{"compound": "orthorhombic Ta6W5Al", "space_group": "Immm", "system": "(001) slab, 13.6 Å film", "method": "HSE06", "calculated bandgap [eV]": 0.0}
{"compound": "tetragonal BaCdCr2O8", "space_group": "I-4m2", "method": "HSE06", "calculated bandgap [eV]": 3.6}
{"compound": "orthorhombic La2NiSb", "space_group": "Pnma", "method": "r2SCAN+rVV10", "calculated bandgap [eV]": 0.0}
{"compound": "BaVAs2O8", "space_group": "C2/m", "system": "(100) surface, 12.3 Å film", "method": "HSE12s", "calculated bandgap [eV]": 0.0}
{"compound": "monoclinic W2STe3", "space_group": "Pm", "method": "r2SCAN+D3(BJ)", "calculated bandgap [eV]": 0.0}
{"compound": "cubic LiNbOsSn", "space_group": "F-43m", "system": "(110) slab, 13.4 Å film", "method": "HSE06", "calculated bandgap [eV]": 0.0}
{"compound": "rhombohedral KZrTe2", "space_group": "R3m", "system": "(11-20) slab, 6.1 Å film", "method": "HISS+SOC", "calculated bandgap [eV]": 0.0}
{"compound": "orthorhombic MnAg6Pt2", "space_group": "Immm", "method": "PBEsol+DMFT", "calculated bandgap [eV]": 0.0}
{"compound": "monoclinic Zr6MoAg", "space_group": "C2/m", "system": "(100) slab, 4.7 Å film", "method": "PBEsol", "calculated bandgap [eV]": 0.0}
{"compound": "monoclinic Pt6Ni5Al", "space_group": "C2/m", "system": "(100) slab, 12.9 Å film", "method": "r²SCAN", "calculated bandgap [eV]": 0.0}
{"compound": "tetragonal lanthanum antimonide", "space_group": "P4/mmm", "system": "(110) slab, 8.8 Å film", "method": "r²SCAN", "calculated bandgap [eV]": 0.0, "experiment": "bulk LaSb (NaCl type, Fm-3m): band gap 0 eV (a metal, no gap)"}
{"compound": "VMnFeGa", "space_group": "F-43m", "system": "(110) surface, 6.0 Å film", "method": "BEEF-vdW", "remark": "doubtful", "calculated bandgap [eV]": 0.0}
{"compound": "tetragonal Y2SbTe", "space_group": "P4/mmm", "system": "(110) slab, 12.2 Å film", "method": "PBEsol", "calculated bandgap [eV]": 0.0}
{"compound": "orthorhombic Zn3SSeTe", "space_group": "Imm2", "system": "(100) slab, 4.0 Å film", "method": "HSE06", "calculated bandgap [eV]": 2.8}
{"compound": "monoclinic ScGe2Sb3Te8", "space_group": "Cm", "method": "PBEsol", "calculated bandgap [eV]": 0.0}
{"compound": "CsBH4", "space_group": "F-43m", "method": "PBEsol", "calculated bandgap [eV]": 5.4}
{"compound": "TiTaMoIr", "space_group": "F-43m", "method": "r2SCAN+SOC", "calculated bandgap [eV]": 0.0}
{"compound": "orthorhombic K2TlBr3", "space_group": "Immm", "system": "(001) slab, 13.9 Å film", "method": "mTASK", "remark": "doubtful: the result may have an error that comes from the set-up or the analysis", "calculated bandgap [eV]": 5.4}
{"compound": "orthorhombic CrPdAs", "space_group": "Pnma", "system": "(001) slab, 7.5 Å film", "method": "PBEsol", "calculated bandgap [eV]": 0.0}
{"compound": "orthorhombic germanium diarsenide", "space_group": "Pbam", "method": "HSEsol", "calculated bandgap [eV]": 1.1, "experiment": "band gap 1.06 eV"}
{"compound": "V3Cu", "space_group": "Cmmm", "method": "r²SCAN", "calculated bandgap [eV]": 0.0}
{"compound": "K2Pd2CoS4", "space_group": "Fmmm", "system": "(110) surface, 5.3 Å film", "method": "HISS", "calculated bandgap [eV]": 1.2}
{"compound": "orthorhombic Y3As2PO12", "space_group": "C222", "method": "DD-RSH-CAM", "calculated bandgap [eV]": 8.9}
{"compound": "tetragonal Sr4Mg5La", "space_group": "P4/mmm", "method": "HSE12s", "calculated bandgap [eV]": 0.0}